Simulation summary

* BaCd2P2 (P-3m1, no. 164): GGA-PBE elastic constant C33 90.39 GPa, elastic constant C44 29.36 GPa, Poisson's ratio (Hill average) 0.241, longitudinal speed of sound in a polycrystal 4.187 km/s, transverse speed of sound in a polycrystal 2.446 km/s, elastic Debye temperature 271.8 K
* BaPd2Bi2 (P4/mmm, no. 123): GGA-PBE elastic constant C33 76.39 GPa, elastic constant C44 14.53 GPa, Poisson's ratio (Hill average) 0.334, longitudinal speed of sound in a polycrystal 2.852 km/s, transverse speed of sound in a polycrystal 1.423 km/s, elastic Debye temperature 154.3 K
* CaMgS2 (R-3m, no. 166), in the unit cell of SrMgS2: GGA-PBEsol elastic constant C33 98.39 GPa, elastic constant C44 31.06 GPa, Poisson's ratio (Hill average) 0.215, longitudinal speed of sound in a polycrystal 6.027 km/s, transverse speed of sound in a polycrystal 3.631 km/s, elastic Debye temperature 428.3 K
* Cu2GaAlO4 (P-3m1): GGA-PBEsol elastic constant C33 539.1 GPa, elastic constant C44 33.43 GPa
* Al2Cu (P4/mmm, no. 123): GGA-PBEsol elastic constant C33 159.9 GPa, elastic constant C44 55.11 GPa
* 3R-MoSSe (R3m): GFN1-xTB (tight binding) (remark: doubtful: it relaxed to a cell whose proportions differ from the given one's by over 8%) elastic constant C33 80.44 GPa, elastic constant C44 11.74 GPa, Poisson's ratio (Hill average) 0.262
* GeSi9 (I-4m2, no. 119): GGA-PBE elastic constant C33 148.1 GPa, elastic constant C44 72.74 GPa, hole mass (harmonic mean over directions) 0.206 m_e
* WC-type NbN, in the unit cell of WN: GGA-PBE elastic constant C33 824.8 GPa, elastic constant C44 251.6 GPa
* Ga2Se2Te (R-3m, no. 166): LDA elastic constant C33 44.49 GPa, elastic constant C44 12.67 GPa
* Cd2ZnS3 (I-4m2, no. 119): GGA-PBE elastic constant C33 77.46 GPa, elastic constant C44 29.49 GPa, Poisson's ratio (Hill average) 0.339, longitudinal speed of sound in a polycrystal 4.400 km/s, transverse speed of sound in a polycrystal 2.170 km/s, elastic Debye temperature 251.4 K
* WS3 (P6/mmm): GGA-PBE elastic constant C33 198.5 GPa, elastic constant C44 18.05 GPa
* TiZrC2 (P4/mmm), on the lattice of TiTaC2: r²SCAN elastic constant C33 713.1 GPa, elastic constant C44 189.4 GPa, Poisson's ratio (Hill average) 0.236, longitudinal speed of sound in a polycrystal 9.943 km/s, transverse speed of sound in a polycrystal 5.842 km/s, elastic Debye temperature 876.2 K
* InTe (P63/mmc, no. 194): revPBE+D3(BJ) elastic constant C33 48.11 GPa, elastic constant C44 10.94 GPa, Poisson's ratio (Hill average) 0.267
* Zn2SSe (P3m1, no. 156): LDA elastic constant C33 151.9 GPa, elastic constant C44 23.10 GPa
* CaGeMoO6 (P312, no. 149): GGA-PBE elastic constant C33 113.2 GPa, elastic constant C44 36.82 GPa, Poisson's ratio (Hill average) 0.315, longitudinal speed of sound in a polycrystal 6.056 km/s, transverse speed of sound in a polycrystal 3.147 km/s, elastic Debye temperature 448.8 K
* Ga2PAs (P-4m2, no. 115), in the unit cell of Al2PAs: r²SCAN elastic constant C33 125.3 GPa, elastic constant C44 65.03 GPa, Poisson's ratio (Hill average) 0.222, longitudinal speed of sound in a polycrystal 5.569 km/s, transverse speed of sound in a polycrystal 3.328 km/s, elastic Debye temperature 393.2 K
* SiH (P-3m1, no. 164): r2SCAN+rVV10 elastic constant C33 13.68 GPa, elastic constant C44 10.01 GPa, Poisson's ratio (Hill average) 0.186
* 2H-AlP: PBE+D3(BJ) elastic constant C33 178.4 GPa, elastic constant C44 38.44 GPa, Poisson's ratio (Hill average) 0.271, Vickers hardness (empirical estimate) 7.114 GPa, longitudinal speed of sound in a polycrystal 7.949 km/s, transverse speed of sound in a polycrystal 4.456 km/s [experiment: AlP (zincblende, F-43m): Vickers hardness 9.4 GPa]
* rutile SnO2 (P42/mnm), at 5 GPa: r²SCAN elastic constant C33 466.5 GPa, elastic constant C44 103.4 GPa [experiment: SnO2 (P42/mnm) at ambient pressure: C44 103.1 GPa (single crystal, 300 K); SnO2 (cassiterite (rutile structure), P42/mnm) at ambient pressure: C33 449.6 GPa (298 K)]
* GeIn2STe3 (R3m, no. 160): LDA elastic constant C33 49.33 GPa, elastic constant C44 19.10 GPa, Poisson's ratio (Hill average) 0.284
* wurtzite AlAs (P63mc): r²SCAN elastic constant C33 161.1 GPa, elastic constant C44 35.83 GPa, Poisson's ratio (Hill average) 0.258, Vickers hardness (empirical estimate) 6.607 GPa, longitudinal speed of sound in a polycrystal 6.024 km/s, transverse speed of sound in a polycrystal 3.440 km/s [experiment: AlAs (F-43m): longitudinal speed of sound 5.7 km/s (approximate, derived from GaAs/AlAs superlattice line frequencies with elastic model, along growth axis, Raman folded acoustic phonons); AlAs (sphalerite, F-43m): microindentation hardness 5 GPa (50 g load); AlAs (zincblende, F-43m): Poisson's ratio 0.3]
* GeS (R3m, no. 160): LDA elastic constant C33 66.05 GPa, elastic constant C44 59.57 GPa, Poisson's ratio (Hill average) 0.214, longitudinal speed of sound in a polycrystal 4.919 km/s, transverse speed of sound in a polycrystal 2.967 km/s, elastic Debye temperature 366.7 K
* hcp Re: GGA-PBEsol elastic constant C33 711.8 GPa, elastic constant C44 174.4 GPa, Poisson's ratio (Hill average) 0.291, longitudinal speed of sound in a polycrystal 5.516 km/s, transverse speed of sound in a polycrystal 2.993 km/s, elastic Debye temperature 407.2 K [experiment: C33 683.5 GPa (hexagonal, single crystal, 298 K), C44 168.5 GPa (hcp, single crystal, lowest temperature with data), Poisson's ratio 0.293, longitudinal speed of sound 5360 m/s (hcp, 293 K), transverse speed of sound 2930 m/s (hcp), Debye temperature 430 K (hcp)]
* InAlO3 (R3m, no. 160): GGA-PBEsol elastic constant C33 324.1 GPa, elastic constant C44 105.2 GPa, Poisson's ratio (Hill average) 0.304, longitudinal speed of sound in a polycrystal 7.390 km/s, transverse speed of sound in a polycrystal 3.920 km/s, elastic Debye temperature 587.7 K
* CsO3Cl (R3m, no. 160), in the unit cell of RbO3Cl: LDA elastic constant C33 56.32 GPa, elastic constant C44 20.07 GPa, Poisson's ratio (Hill average) 0.316, longitudinal speed of sound in a polycrystal 4.124 km/s, transverse speed of sound in a polycrystal 2.140 km/s, elastic Debye temperature 284.6 K
* ScGaN2 (P3m1, no. 156): GGA-PBE elastic constant C33 197.2 GPa, elastic constant C44 52.58 GPa
* Sn2PtS6 (P-3m1, no. 164): PBE+D3(BJ) elastic constant C33 29.99 GPa, elastic constant C44 14.43 GPa, Poisson's ratio (Hill average) 0.236
* 1T-SnSe2 (P-3m1, no. 164): r2SCAN+rVV10 elastic constant C33 27.53 GPa, elastic constant C44 8.99 GPa, Poisson's ratio (Hill average) 0.247
* PbMgSe2 (R-3m, no. 166): GGA-PBEsol elastic constant C33 96.78 GPa, elastic constant C44 39.90 GPa, Poisson's ratio (Hill average) 0.279, longitudinal speed of sound in a polycrystal 3.882 km/s, transverse speed of sound in a polycrystal 2.149 km/s, elastic Debye temperature 246.0 K
* BaI2 (P-62m): GGA-PBE elastic constant C33 28.35 GPa, elastic constant C44 11.17 GPa
* hcp Cu: GGA-PBEsol elastic constant C33 286.7 GPa, elastic constant C44 45.54 GPa
* PbSnO2 (P4mm, no. 99): LDA elastic constant C33 35.92 GPa, elastic constant C44 25.33 GPa, Poisson's ratio (Hill average) 0.280